Computed values

Compound  Space group  Theory  Cell volume per atom [Å^3/atom]  measured
Mn2Na3O6Sb  C2/m  PBE+U  12.2  volume = 11.72 Å³/atom (298 K, diffraction)